{"compound": "MgCdTe2", "space_group": "P3m1", "method": "PBE", "volume [Å³ per atom]": 35.4}
{"compound": "Zr3WO8", "space_group": "P-4m2, tetragonal", "method": "PBEsol", "remark": "doubtful", "formation energy [eV per atom]": -2.97}
{"compound": "L10 NiCu", "system": "(101)-oriented surface, 6.0 Å thin film", "method": "LDA", "mean distance to the nearest neighbour [Å]": 2.400, "distance between the film's outermost nuclei [Å]": 4.042, "shortest distance between two atoms [Å]": 2.372}
{"compound": "rhombohedral WS2", "system": "2D sheet, 1L", "method": "HSE06", "ionization energy [eV]": 6.06, "experiment": "WS2 (R3m): ionisation energy 5.74 eV (film, 1 layer)"}
{"compound": "Na3Sn", "space_group": "I4/mmm", "system": "(100) surface, 4.8 Å film", "method": "r²SCAN+SOC", "remark": "doubtful", "density of states within about 0.2 eV of the Fermi level [states/eV per atom]": 0.480}
{"compound": "ordered Ge0.8Si0.2", "space_group": "C2/m, monoclinic", "method": "PBE", "volume [Å³ per atom]": 23.2}
{"compound": "TiSi", "space_group": "Fm-3m, cubic", "system": "(110)-oriented surface, 9.0 Å thin film", "method": "SevenNet-0 (machine-learned potential)", "surface energy [J/m²]": 1.72}
{"compound": "Sr2HfTiO6", "space_group": "I4/m, tetragonal", "system": "(100)-oriented surface, 8.4 Å thin film", "method": "PBEsol", "mean distance to the nearest neighbour [Å]": 2.038, "distance between the film's outermost nuclei [Å]": 7.610, "shortest distance between two atoms [Å]": 1.758}
{"compound": "KCl", "space_group": "Pm-3m", "method": "PET-MAD-S 1.6 (machine-learned potential)", "bulk modulus [GPa]": 22, "experiment": "bulk modulus 28.7 GPa (B2, high-pressure phase, extrapolated to zero pressure, static compression)"}
{"compound": "ordered Si1.5Ge0.5C", "space_group": "I-4m2, tetragonal", "system": "(100)-oriented surface, 6.5 Å thin film", "method": "PBE", "remark": "doubtful: it includes the strain energy of another functional's geometry", "surface energy [J/m²]": 1.20}
{"compound": "AlGaN2", "space_group": "P3m1", "system": "neutral Ga-on-Al antisite (site 1 of 2), 32-atom cell", "method": "RPBE", "calculated widest gap near the Fermi level [eV]": 2.920, "calculated gap between filled and empty levels [eV]": 2.920}
{"compound": "ordered Zr0.5Ti0.5O2", "space_group": "Pmn21, orthorhombic", "system": "(100)-oriented surface, 7.9 Å thin film", "method": "PBE", "surface energy [J/m²]": 0.41}
{"compound": "WGeSi", "space_group": "Amm2, orthorhombic", "method": "r²SCAN", "density of states within about 0.4 eV of the Fermi level [states/eV per atom]": 0.138}
{"compound": "ordered InP0.5As0.5", "space_group": "P3m1, trigonal", "method": "BLYP", "remark": "doubtful: the gap is so narrow that the bands may be crossed or inverted", "calculated smallest direct gap [eV]": 0.083}
{"compound": "FeNiB2", "system": "(010) film, about 7 Å thick (on the ordered crystal's own axes), with Mn for the outermost Fe", "method": "PBE", "density of states within about 0.2 eV of the Fermi level [states/eV per atom]": 0.539, "spin polarisation near the Fermi level [%]": -10.24, "largest spin moment on one atom [μB]": 3.100}
{"compound": "Sn2Si4C5Ge", "space_group": "Cm, monoclinic", "system": "Si-site Sb (Sb_Si) (site 1 of 4), 1 out of 12", "method": "PET-OMAD-S (machine-learned potential)", "substitution energy [eV]": 2.74}